DFT results

* C49-TiSi2: DFT (PBE) cell volume per atom 14.4 Å³ per atom [expt.: TiSi2 (Fddd): volume 14.14 Å³/atom (diffraction)]
* Pb2ZrTiO6 [I4/m]: DFT (PBE) cell volume per atom 13.4 Å³ per atom
* L10 AuCu: DFT (PBE) cell volume per atom 15.0 Å³ per atom [expt.: volume 14.39 Å³/atom (diffraction)]
* Ir4Ni2Pd2Ge3Si5 [Pm]: PET-OMat-S (machine-learned potential) cell volume per atom 14.7 Å³ per atom
* Sn3SiC4 [P-43m]: r2SCAN meta-GGA cell volume per atom 14.4 Å³ per atom
* GeSiN2O [Cc]: DFT (PBE) cell volume per atom 13.2 Å³ per atom
* Ag2PbSiS4 [Aem2]: MACE-MPA-0 (machine-learned potential) cell volume per atom 24.6 Å³ per atom
* Sb2STe2 [R3m]: PBE+D3(BJ) cell volume per atom 28.4 Å³ per atom